{"formula": "wurtzite CGe", "xc": "LDA", "mean atomic volume [A^3/atom]": 11.7}
{"formula": "Ag2GeSiY2", "sg": "P-3m1, #164", "case": "2 + 2 superlattice", "xc": "HSE06", "calculated electronic band gap [eV]": 0.00}
{"formula": "MnP-type PdSn", "xc": "optB88-vdW", "remark": "doubtful: it includes the strain energy of another functional's geometry", "E_f [eV per atom]": -0.51}
{"formula": "cubic BaZrO3", "sg": "Pm-3m", "xc": "r2SCAN", "electron effective mass [m0]": 0.51}
{"formula": "LaPtAuZn2", "sg": "P4/nmm", "xc": "PET-OMAD-S (machine-learned potential)", "remark": "doubtful: it relaxed to a cell whose proportions differ from the given one's by over 8%", "E_f [eV per atom]": -0.65}
{"formula": "Cs3CuAgI", "sg": "Pmma", "case": "2 + 2 superlattice", "xc": "MACE-MPA-0 (machine-learned potential)", "arithmetic mean of the Voigt and Reuss shear moduli [GPa]": 3.62, "Young's modulus (Voigt–Reuss–Hill average) [GPa]": 9.56, "ν_VRH": 0.321, "isotropic aggregate VP [km s⁻¹]": 1.821, "vt (polycrystal) [km s⁻¹]": 0.934, "θD from elastic constants [K]": 86.60}
{"formula": "Bi2Eu2OYb2", "sg": "I4/mmm, #139", "case": "1 + 1 superlattice", "xc": "SevenNet-l3i5 (machine-learned potential)", "mean atomic volume [A^3/atom]": 27.6}
{"formula": "AgAl2LaPdPt", "sg": "P2/c, #13", "case": "2 + 2 superlattice", "xc": "r2SCAN+SOC", "E_f [eV per atom]": -0.82}
{"formula": "Co2IrMo", "sg": "Ama2, #40", "xc": "SevenNet-0 (machine-learned potential)", "arithmetic mean of the Voigt and Reuss shear moduli [GPa]": 53.58, "Young's modulus (Voigt–Reuss–Hill average) [GPa]": 150.2, "ν_VRH": 0.401, "isotropic aggregate VP [km s⁻¹]": 4.950, "vt (polycrystal) [km s⁻¹]": 2.009, "θD from elastic constants [K]": 290.3}
{"formula": "Ag3Ca4Cu3Ga2", "sg": "R-3m, #166", "case": "2 + 2 superlattice", "xc": "PBEsol", "mean atomic volume [A^3/atom]": 19.2}
{"formula": "GeO4Ti", "sg": "Cmmm, #65", "case": "1 + 1 superlattice", "xc": "HSEsol", "absorption edge at α = 10 μm⁻¹ [eV]": 4.705, "optical reflectivity at a wavelength of 589 nm [%]": 14.80, "n(589 nm)": 2.251, "extinction coefficient at 589 nm": 0.000, "n(193 nm)": 2.043, "extinction coefficient at 193 nm": 0.829}
{"formula": "Al8CoFe2Mn", "sg": "P4/mmm, #123", "case": "2 + 2 superlattice", "xc": "PET-OMat-S (machine-learned potential)", "E_f [eV per atom]": -0.35}
{"formula": "Hf2CuPd", "sg": "P21/m", "case": "4 + 4 superlattice", "xc": "PBEsol", "E_f [eV per atom]": -0.41}
{"formula": "In3Ir4Pb3", "sg": "P2/c, #13", "case": "2 + 2 superlattice", "xc": "AM05", "density of electronic states g(E) within roughly 0.4 eV on either side of the Fermi level [states/eV per atom]": 0.464}
{"formula": "1T-CrTe2", "sg": "P-3m1", "xc": "rVV10", "ρ [g/cm3]": 6.346, "mean nearest-neighbour distance [angstrom]": 2.727, "lattice parameter a [angstrom]": 3.875, "cell parameter along the c axis [angstrom]": 6.182, "mean bond length at the Cr site for 6-fold coordination [angstrom]": 2.727, "observed": "a = 3.796, c = 6.026 Å (1.6 K, neutron powder diffraction)"}
{"formula": "SrH2S2", "case": "sheet, two layers, turned 180°, H over S", "xc": "rVV10", "calculated electronic band gap [eV]": 3.55}